{"formula": "cubic NiPt₂", "sg": "Fm3̄m, #225", "xc": "PBE", "DOS within ~0.2 eV of EF [states/eV per atom]": 1.269, "average Fermi velocity [10⁵ m/s]": 2.147, "spin polarisation near the Fermi level [%]": -41.72, "maximum local spin moment [μB]": 0.903}
{"formula": "tetragonal MoFe₂Al", "sg": "I4/mmm, #139", "xc": "PBE", "cell parameter a [angstrom]": 4.204, "unit cell dimension c [angstrom]": 5.767, "crystallographic density Dx [g/cm^3]": 7.644, "nearest-neighbor distance averaged over all atoms [angstrom]": 2.549}
{"formula": "HfNbN2", "sg": "P-6m2", "case": "-1% uniaxial strain along [11-20]", "xc": "SevenNet-0 (machine-learned potential)", "lowest optical-branch frequency at the BZ center (negative for an imaginary mode) [cm⁻¹]": 115.0}
{"formula": "NiAuZn2Ge2", "sg": "R3m", "xc": "PET-OMat-S (machine-learned potential)", "K0 [GPa]": 92}
{"formula": "marcasite-type nickel diantimonide", "case": "biaxial ε∥ = -0.5%, (010) plane", "xc": "PET-MAD-S 1.6 (machine-learned potential)", "V/N [A^3/atom]": 21.0, "experiment": "unstrained NiSb2 (Pnnm): volume 20.95 Å³/atom (diffraction)"}
{"formula": "tetragonal ZrTiCo₂P₂", "sg": "P4̄m2, #115", "xc": "HSE03", "calculated minimum direct energy gap [eV]": 1.782}
{"formula": "tetragonal TaVP₂", "sg": "P4/mmm, #123", "xc": "PBEsol", "remark": "not the ground state", "crystallographic density Dx [g/cm^3]": 8.177, "nearest-neighbor distance averaged over all atoms [angstrom]": 2.460, "cell parameter a [angstrom]": 3.479, "unit cell dimension c [angstrom]": 4.929, "average P-site bond length (6 nearest neighbors) [angstrom]": 2.462}
{"formula": "wurtzite gallium antimonide", "case": "biaxial ε∥ = -2%, (101̄0) plane", "xc": "PBEsol", "unit cell dimension c [angstrom]": 6.955, "crystallographic density Dx [g/cm^3]": 5.730, "nearest-neighbor distance averaged over all atoms [angstrom]": 2.618, "smallest first-neighbour distance of antimony [angstrom]": 2.618, "maximum distance from Sb to its first-shell neighbors [angstrom]": 2.635, "strain perpendicular to the (101̄0) plane [%]": 1.322, "experiment": "unstrained GaSb (cubic, F-43m): density 5.61 g/cm³"}
{"formula": "AlB2-type vanadium diboride", "xc": "SCAN", "enthalpy of formation [eV atom⁻¹]": -0.73, "experiment": "formation enthalpy -203.9 kJ/mol (hexagonal)"}
{"formula": "tetragonal Li₂Cu₂WS₄", "sg": "I4̄2m, #121", "xc": "PET-OMat-S (machine-learned potential)", "enthalpy of formation [eV atom⁻¹]": -0.46}
{"formula": "Mg2BiCl", "sg": "R3m", "xc": "PBE", "lowest optical-branch frequency at the BZ center (negative for an imaginary mode) [cm⁻¹]": -44.12}
{"formula": "hexagonal IrCoGe", "sg": "P6₃/mmc, #194", "xc": "PBEsol", "V/N [A^3/atom]": 12.6}
{"formula": "trigonal Ga₃B₃N₄P₂", "sg": "P3m1, #156", "xc": "rev-vdW-DF2", "crystallographic density Dx [g/cm^3]": 4.145, "nearest-neighbor distance averaged over all atoms [angstrom]": 1.885, "cell parameter a [angstrom]": 2.830, "unit cell dimension c [angstrom]": 20.77, "average Ga-site bond length (first coordination sphere) [angstrom]": 1.900}
{"formula": "cubic PbZrO3", "sg": "Pm-3m", "xc": "PBEsol", "crystallographic density Dx [g/cm^3]": 8.111, "nearest-neighbor distance averaged over all atoms [angstrom]": 2.241, "cell parameter a [angstrom]": 4.139, "average Zr-site bond length (6 nearest neighbors) [angstrom]": 2.070, "experiment": "density 7.9826 g/cm³ (cubic perovskite, 520 K, X-ray density from lattice constant), a = 4.16 Å (cubic perovskite, paraelectric, 523 K)"}
{"formula": "orthorhombic ZrTaSi₄", "sg": "Pmma, #51", "xc": "SevenNet-0 (machine-learned potential)", "V/N [A^3/atom]": 15.9}
{"formula": "monoclinic Ge₂BiSbTe₅", "sg": "Cm, #8", "xc": "PET-OMat-S (machine-learned potential)", "V/N [A^3/atom]": 33.4}
{"formula": "monoclinic InGaScAlO₆", "sg": "Cm, #8", "case": "biaxial ε∥ = +1.2%, (001) plane", "xc": "PBEsol", "cell parameter a [angstrom]": 13.00, "b lattice parameter [angstrom]": 3.207, "unit cell dimension c [angstrom]": 5.886, "crystallographic density Dx [g/cm^3]": 4.877, "nearest-neighbor distance averaged over all atoms [angstrom]": 1.871, "smallest first-neighbour distance of oxygen [angstrom]": 1.780}
{"formula": "WMoSe2Te2", "sg": "P3m1", "xc": "rVV10", "enthalpy of formation [eV atom⁻¹]": -0.27}
{"formula": "orthorhombic Zn₂NBr", "sg": "Pnma, #62", "xc": "PBE", "conduction-band effective mass [m_0]": 0.22}
{"formula": "tetragonal SrFeO₂", "sg": "P4/mmm, #123", "case": "spin polarisation off", "xc": "r2SCAN", "DOS within ~0.4 eV of EF [states/eV per atom]": 0.950}
{"formula": "rhombohedral Al₂PAs", "sg": "R3m, #160", "case": "ε_biax = +3% in the (0001) plane, all other strains zero", "xc": "GFN1-xTB (tight binding)", "E_strain [meV/atom]": 18.45, "average in-plane stress (σxx + σyy)/2 (tensile > 0) [GPa]": 4.260}
{"formula": "trigonal CdTiSb₂", "sg": "P3m1, #156", "xc": "PBE", "average Fermi velocity [10⁵ m/s]": 2.095}
{"formula": "rhombohedral ScInN₂", "sg": "R3̄m, #166", "case": "biaxial ε∥ = +1%, (0001) plane", "xc": "MACE-MPA-0 (machine-learned potential)", "remark": "without LO-TO splitting", "highest phonon wavenumber at q = 0 (without LO–TO splitting) [cm⁻¹]": 545}
{"formula": "rhombohedral PtAl", "sg": "R3̄m, #166", "xc": "r2SCAN", "DOS within ~0.2 eV of EF [states/eV per atom]": 0.245, "average Fermi velocity [10⁵ m/s]": 10.46}